DFT results

MACE-MPA-0 (machine-learned potential) run on TaRu3 (Pm-3m) finished: bulk modulus = 259 GPa
PET-OMat-S (machine-learned potential) run on MnPtSb (P-43m) finished: bulk modulus = 100 GPa
PBE+D3(BJ) run on HfSe2 (P63mc) finished: bulk modulus = 36 GPa
PET-OMat-S (machine-learned potential) run on TiMnO4 (Cmmm) finished: bulk modulus = 200 GPa
rigid-ion Morse (force field) run on SnSiO4 (Pnc2) finished: bulk modulus = 175 GPa
SevenNet-0 (machine-learned potential) run on TiTaNi2Al4 (Pmm2) (remark: doubtful: it relaxed to a cell whose proportions differ from the given one's by over 8%) finished: bulk modulus = 138 GPa
PET-OMAD-S (machine-learned potential) run on rock-salt LaP (Fm-3m) finished: bulk modulus = 68 GPa [observed: bulk modulus = 67 GPa]
MACE-MPA-0+D3(BJ) (machine-learned potential) run on SiSSe (P3m1) finished: bulk modulus = 48 GPa
MACE-MPA-0 (machine-learned potential) run on pyrite-type PtSb2 finished: bulk modulus = 93 GPa
PET-OMat-S (machine-learned potential) run on HfCoNiSi2 (I-4m2) finished: bulk modulus = 179 GPa
DFT-PBE run on Sc3GaN4 (Pm-3m) finished: bulk modulus = 194 GPa
DFT (r2SCAN) run on W finished: bulk modulus = 321 GPa [observed: bulk modulus = 308 GPa (bcc, earlier compression experiment)]